Calculations on tetragonal KU<sub>2</sub>O<sub>6</sub> in P4<sub>2</sub>/mmc with r²SCAN+U (remark: the magnetic order is undecided) yield a maximum local magnetic moment of 0.91 μ_B, a magnetisation μ<sub>0M</sub> of 0.08 T and an E(lowest non-FM order) − E(FM) of 0.0 meV per magnetic atom.
Calculations on orthorhombic Li<sub>3</sub>AlP<sub>2</sub> in Cmce with r²SCANh yield a computed lowest direct bandgap of 2.35 eV, a theoretical density of 1.87 g/cm^3 and a signed distance to the hull of all other phases (positive above) of -82 meV atom⁻¹. As measured, it has a band gap of 2.75 eV (orthorhombic, approximate value). As measured, Li3AlP2 (orthorhombic) has a density of 1.9 g/cm³.
Calculations on orthorhombic Bi<sub>2</sub>O<sub>3</sub> (bismuth trioxide) in Pccn with PBE yield a ΔH<sub>f</sub> of -1.18 eV per atom. In experiments on Bi2O3 (P21/c), the formation enthalpy is -573.9 kJ/mol, or -1.19 eV/atom.
Calculations on orthorhombic CrThS<sub>3</sub> in Pnma with r2SCAN yield a maximum local magnetic moment of 3.26 μ_B, a magnetisation μ<sub>0M</sub> of 0.00 T and an E(lowest non-FM order) − E(FM) of -10 meV per magnetic atom.
With r²SCAN+D4, we obtain for trigonal Rh<sub>2</sub>HfS<sub>6</sub> in P-31m a volume of 18.7 A^3/atom.
Calculations on Y3AlO6 in Cmc21 with HSE06 yield a static dielectric constant of 13.3.
With r2SCAN, we obtain for Cs6PtBi in Fm-3m a ΔH<sub>f</sub> of -0.15 eV per atom.
With r2SCAN, we obtain for Sr2NbMoO6 in P21/c a ΔH<sub>f</sub> of -2.90 eV per atom.
With HSE06, we obtain for tetragonal KLaTi<sub>2</sub>O<sub>6</sub> in I-42m a computed bandgap energy of 3.43 eV.
Calculations on cubic BeAl<sub>2</sub>O<sub>4</sub> (beryllium aluminum oxide) in Fd-3m with HSE06 yield a computed lowest direct bandgap of 8.64 eV. Experimentally, BeAl2O4 (Pnma) has a band gap of 9.0 eV (single crystal, 300 K, estimate from VUV reflection and luminescence excitation spectra).
Calculations on cubic Ca<sub>3</sub>Pb in Pm-3m with PBE yield a volume of 32.7 A^3/atom.
With r2SCAN, we obtain for rhombohedral CdClF in R-3m a magnetic moment of 0.00 μB/atom.
With r2SCAN, we obtain for spinel CdCr2S4 in Fd-3m a theoretical density of 4.21 g/cm^3, a signed distance to the hull of all other phases (positive above) of -38 meV atom⁻¹ and a cohesive energy (E<sub>coh</sub>) of 3.85 eV per atom. In experiments on it, the density is 4.26 g/cm³ (spinel, X-ray).
Calculations on cubic MnOs in Pm-3m (ISPIN = 1) with r2SCAN yield a volume of 12.5 A^3/atom.
With HSE06, we obtain for Tl₂CoFeTe₄ in I4̄2m a computed bandgap energy of 0.13 eV.
Calculations on K2SrFeH6 in Fm-3m with PBE yield a magnetic moment of 0.00 μB/atom.